First-principles data

r2SCAN+rVV10 predicts that Bi2AgSbS6 in R3, rhombohedral (remark: without LO-TO splitting) has a top zone-centre optical mode of 321 cm^-1.

r2SCAN+rVV10 predicts that C8H12Br4 in P21/c, monoclinic (remark: without LO-TO splitting) has a top zone-centre optical mode of 3154 cm^-1.

r2SCAN+U gives Cs4Fe3F10 in Cmce (remark: has imaginary modes; without LO-TO splitting) a top zone-centre optical mode of 478 cm^-1.

r2SCAN+U predicts that NiSiO3 in C2/c, monoclinic (remark: without LO-TO splitting) has a top zone-centre optical mode of 1048 cm^-1.

r²SCAN gives Ca2PtN2 in I4/mmm (remark: without LO-TO splitting) a top zone-centre optical mode of 760 cm^-1.

r²SCAN predicts that Ga4Co5Mn in P4/mmm, tetragonal (remark: without LO-TO splitting) has a top zone-centre optical mode of 300 cm^-1.

PBEsol+U predicts that RuCuF5 in Imm2, orthorhombic (remark: has imaginary modes; without LO-TO splitting) has a top zone-centre optical mode of 610 cm^-1.

As measured, ZnCaF4 (I41/a) has a highest zone-centre phonon of 474 cm⁻¹ (scheelite, single crystal, 300 K, Raman scattering). r²SCAN predicts that scheelite-type ZnCaF4 (remark: without LO-TO splitting) has a top zone-centre optical mode of 481 cm^-1.

r²SCAN gives pseudo-hollandite Cr5TlS8 (remark: without LO-TO splitting) a top zone-centre optical mode of 378 cm^-1.

r²SCAN predicts that double perovskite IrPr2NaO6 (remark: without LO-TO splitting) has a top zone-centre optical mode of 682 cm^-1.

r²SCAN predicts that ordered Ga0.5Al0.5P in P-4m2, tetragonal (remark: without LO-TO splitting) has a top zone-centre optical mode of 438 cm^-1.

r2SCAN+rVV10 gives AlPS4 in P222 (remark: without LO-TO splitting) a top zone-centre optical mode of 599 cm^-1.

r²SCAN predicts that TbKP4O12 in P21, monoclinic (remark: without LO-TO splitting) has a top zone-centre optical mode of 1336 cm^-1.

r2SCAN+U gives HfCoLa2O6 in P21/c, monoclinic (remark: without LO-TO splitting) a top zone-centre optical mode of 692 cm^-1.

When Ge0.875Sn0.125 (alloy, diamond cubic, biaxially strained, Fd-3m) is measured, the highest zone-centre phonon is 291.1 cm⁻¹ (film, 300 K, Raman spectroscopy). r²SCAN gives SnGe7 in P-43m (remark: without LO-TO splitting) a top zone-centre optical mode of 275 cm^-1.

r2SCAN+rVV10 gives NbCl4 in C2/m, monoclinic (remark: without LO-TO splitting) a top zone-centre optical mode of 392 cm^-1.